Compound, Space group, Case, Functional, Remark, Result, experimental value
Ca2Ti2SnO8, No. 12, "(110) surface, slab thickness = 10.5 Å", HSE06 hybrid DFT, -, calculated bandgap 4.9 eV, -
AgCuZn2, No. 166, -, MACE-MPA-0 (machine-learned potential), without LO-TO splitting, top zone-centre optical mode 198 cm⁻¹, -
CsIO3 (cesium iodate), No. 160, "Si_I, doped with 25% silicon and biaxially strained by -1.6% in the (0001) plane", HSE06 hybrid DFT, -, calculated max. energy gap near EF 4.279 eV; calculated highest occupied to lowest unoccupied eigenvalue gap 0.099 eV; total magnetization of the cell 0.999 μ_B; largest atomic spin magnetic moment 0.257 μ_B, undoped CsIO3 (R3m): band gap 4.2 eV (powder)
Cr2As, No. 129, "(100) surface, slab thickness = 7.0 Å", r2SCAN meta-GGA, -, γ_surf 0.4 J m-2, -
FeCo6Pd, P3m1, -, r2SCAN meta-GGA, -, ΔHf 0.1 eV per atom, -
Pd2Pt3Te, No. 12, -, GGA-PBEsol, -, Debye temperature from elastic wave velocities 187.3 K, -
WMo4S10, Cm, "sheet, 2 layers", r2SCAN meta-GGA, doubtful, electron affinity (EA) 4.4 eV, -
Ca6SeTe4S, C2/m, -, r2SCAN meta-GGA, -, calculated bandgap 1.9 eV, -
SrLa2Ag2Al7, No. 12, "In_Ag, substituted fraction x = 1/6", GGA-PBEsol, -, energy of substitution 0.3 eV, -
CrMnFeGa, F-43m, "W substituting for Mn, 1 in 8", r2SCAN meta-GGA, doubtful: it includes the strain energy of another functional's geometry, energy of substitution 1.2 eV, -
BaPt2AsSb, No. 11, "(010) surface, slab thickness = 6.9 Å", WC, doubtful: it includes the strain energy of another functional's geometry, γ_surf 0.9 J m-2, -
Cd3Se2Te, No. 9, -, GGA-PBEsol, -, atomic volume 30 Å^3/atom, -